{"formula": "ordered Mg₀.₅Zn₀.₅O", "sg": "P3m1, trigonal", "case": "+2% strain along the [0001] axis, no transverse cell relaxation", "xc": "DFT-PBE", "E_strained − E_unstrained [meV per atom]": 2.308, "tension-positive uniaxial stress [GPa]": 2.950}
{"formula": "MnFe2", "sg": "P-3m1", "xc": "WC", "density of electronic states g(E) within roughly 0.2 eV on either side of the Fermi level [states/eV per atom]": 1.563, "average vF [10⁵ m/s]": 3.062}
{"formula": "ordered Mg₀.₄Zn₀.₆O", "sg": "R3m, rhombohedral", "case": "uniaxial [0001] strain of -2%", "xc": "DFT-PBE", "electron effective mass m* [mₑ]": 0.23}
{"formula": "WMoS2Se2", "sg": "P-3m1", "case": "+1% uniaxial strain along [1-100], other dimensions held", "xc": "r²SCAN+D3(BJ)", "average distance from each atom to its closest neighbor [angstrom]": 2.449, "shortest Mo–neighbor distance in the first coordination shell [angstrom]": 2.410, "maximum distance from Mo to its first-shell neighbors [angstrom]": 2.527}
{"formula": "CoAuAl₃", "sg": "P3m1, trigonal", "xc": "DFT (LDA)", "a [angstrom]": 4.092, "lattice constant c [angstrom]": 5.076, "mass density [g/cm³]": 7.600, "average distance from each atom to its closest neighbor [angstrom]": 2.446, "shortest Au–neighbor distance in the first coordination shell [angstrom]": 2.515, "maximum distance from Au to its first-shell neighbors [angstrom]": 2.846}
{"formula": "PtCoNi₂Si₄", "sg": "Pm, monoclinic", "case": "uniaxial [010] strain of +0.8%", "xc": "DFT-PBEsol", "maximum distance from Si to its first-shell neighbors [angstrom]": 2.599, "mean strain normal to the load axis [%]": -0.325}
{"formula": "La₂ScAlO₆", "sg": "R-3, rhombohedral", "case": "(0001) biaxial strain, ε = -1.6%", "xc": "SCAN", "V/N [Å³/atom]": 11.8}
{"formula": "LiSr₂Mn₃O₆", "sg": "Fmmm, orthorhombic", "xc": "DFT (r2SCAN)", "net magnetization [Bohr magnetons per atom]": 0.83}
{"formula": "ZnSiBi₂", "sg": "P4/mmm, tetragonal", "xc": "vdW-DF", "V/N [Å³/atom]": 27.4}
{"formula": "SiO₂ (silicon(IV) oxide)", "sg": "Cmce, orthorhombic", "case": "uniaxial [010] strain of +1%", "experiment": "unstrained SiO2 (quartz, P3121): band gap 9.0 eV (approximate)", "xc": "HSE06@PBE", "calculated Eg [eV]": 7.18}
{"formula": "AlBN₂", "sg": "Pmma, orthorhombic", "xc": "HSE06@PBE", "calculated smallest valence-to-conduction band gap at the same k-point [eV]": 4.021}
{"formula": "MnTe", "sg": "Cmc21", "case": "+1.5% uniaxial strain along [010]", "xc": "DFT-PBEsol", "remark": "doubtful", "electron effective mass m* [mₑ]": 1.02}
{"formula": "cubic lead hafnium oxide", "experiment": "PbHfO3 (Pbam): volume 13.97 Å³/atom (diffraction)", "xc": "DFT-PBE", "V/N [Å³/atom]": 14.1}
{"formula": "BaMnSb₂", "sg": "I4/mmm, tetragonal", "case": "uniaxial [110] strain of +1.5%", "experiment": "unstrained BaMnSb2 (D023, I4/mmm): a = 4.53, c = 24.34 Å", "xc": "DFT (r2SCAN)", "a [angstrom]": 4.503, "lattice constant c [angstrom]": 24.66, "mass density [g/cm³]": 5.790, "average distance from each atom to its closest neighbor [angstrom]": 3.071, "shortest Mn–neighbor distance in the first coordination shell [angstrom]": 2.774, "maximum distance from Mn to its first-shell neighbors [angstrom]": 2.774}
{"formula": "cubic perovskite lead metastannate", "experiment": "PbSnO3 (Fd-3m): band gap 2.8 eV (powder, UV-vis diffuse reflectance)", "xc": "GW (G0W0 from PBE)", "calculated smallest valence-to-conduction band gap at the same k-point [eV]": 3.233}
{"formula": "ZnPbO₂", "case": "free-standing 2D crystal", "xc": "DFT-PBEsol", "calculated Eg [eV]": 1.74}
{"formula": "WVS₂Se₂", "sg": "P-6m2, hexagonal", "xc": "revPBE", "density of electronic states g(E) within roughly 0.2 eV on either side of the Fermi level [states/eV per atom]": 0.259, "DOS spin polarization near EF [%]": -4.68, "highest spin magnetic moment among all atomic sites [Bohr magnetons]": 0.679}
{"formula": "Hg₃SSe₂", "sg": "I-4m2, tetragonal", "xc": "Stillinger-Weber (force field)", "lowest optical phonon frequency at Γ (imaginary shown as negative) [1/cm]": 54.64}
{"formula": "ordered W₀.₂₅Mo₀.₇₅S₁.₇₅Se₀.₂₅", "sg": "P3m1, trigonal", "case": "biaxially strained by +2% in the (0001) plane, cell otherwise fixed", "xc": "PBE+D3(BJ)", "calculated smallest valence-to-conduction band gap at the same k-point [eV]": 0.956}
{"formula": "MgPbS₂", "sg": "Pmmn, orthorhombic", "xc": "AM05", "calculated Eg [eV]": 1.10}
{"formula": "CaZnBiF", "sg": "P-6m2, hexagonal", "case": "external pressure of 6 GPa", "xc": "PET-MAD-S 1.6 (machine-learned potential)", "V/N [Å³/atom]": 27.3}
{"formula": "HfO2", "sg": "Pca21", "experiment": "HfO2 (phase not stated): band gap 5.6 eV (approximate, gate dielectric)", "xc": "DFT-PBE", "calculated Eg [eV]": 4.35}
{"formula": "HfZrGe2O8", "sg": "P-4m2", "case": "on the lattice of HfZrTi2O8", "xc": "DFT-PBEsol", "lowest optical phonon frequency at Γ (imaginary shown as negative) [1/cm]": 60.33, "⟨ε∞⟩": 4.380, "orientationally averaged refractive index in the long-wavelength limit": 2.093, "birefringence (ne − no)": 0.015}
{"formula": "ZnSnO₂", "sg": "Imma, orthorhombic", "xc": "PBE+D3(BJ)", "mass density [g/cm³]": 5.337, "average distance from each atom to its closest neighbor [angstrom]": 2.076, "a [angstrom]": 5.509, "cell parameter along the b axis [angstrom]": 5.585, "lattice constant c [angstrom]": 8.742, "average nearest-neighbor distance at the 4-coordinate Zn site [angstrom]": 2.022}